First-principles data

compound  space group  case  experimental value  theory  remark  result
CoCu$_2$  #225  -  -  r²SCAN  -  net magnetization 0.69 μB per atom
Pb$_3$Se$_2$Te  #139  -  -  PBE  -  enthalpy of formation -0.49 eV per atom
CdCl$_2$  #166  -1% (0001) biaxial strain  -  PBE+D3(BJ)  -  strain energy per atom 1.032 meV atom⁻¹; average of the two in-plane principal stresses (tension taken as positive) -0.664 GPa
cubic SrTiO3  Pm-3m  at 4 GPa  SrTiO3 (Pm-3m) at ambient pressure: volume 11.91 Å³/atom (diffraction)  MACE-MPA-0+D3(BJ) (machine-learned potential)  -  atomic volume 11.8 Å³ per atom
AgHgAsO3  Cc  -  -  r2SCAN+D3(BJ)  doubtful  harmonic average of the effective mass of holes over crystal directions 2.704 m_0
Fe2O3  R-3c  +1.5% uniaxial strain along [1-100]  unstrained Fe2O3 (R-3c): volume 10.06 Å³/atom (diffraction)  rigid-ion Morse (force field)  -  atomic volume 9.6 Å³ per atom
InGaSe$_2$  #160  -  -  LDA  -  G$_H$ 18.02 GPa; polycrystalline Young's modulus (Hill) 45.17 GPa; elastic stiffness coefficient c$_{11}$ 84.78 GPa; elastic stiffness coefficient c$_{12}$ 25.04 GPa; elastic stiffness coefficient c$_{13}$ 13.39 GPa
Ag$_3$Cu$_3$Sn$_2$  #38  +0.8% (001) biaxial strain  -  PBEsol  -  electronic density of states near the Fermi level (within about 0.2 eV) 0.268 states/eV per atom; average of the two in-plane principal stresses (tension taken as positive) 1.006 GPa
Mg$_3$Zn$_2$S$_5$  #71  -1% strain applied along the [010] axis  -  HSE06@PBE  -  computed VBM–CBM gap 2.30 eV
SnSi3O8  Fmm2  -  -  revPBE  doubtful: it includes the strain energy of another functional's geometry  enthalpy of formation -2.17 eV per atom
MgZn2N2  P-3m1  -  -  PET-OMAD-S (machine-learned potential)  -  atomic volume 10.8 Å³ per atom
ordered Mg0.5Cd0.5Cl2  -  two-dimensional crystal, uniaxial strain of +4% in the sheet plane, transverse to the shortest primitive vector  -  PBE+D4+SOC  -  valence band maximum below the vacuum level 7.82 eV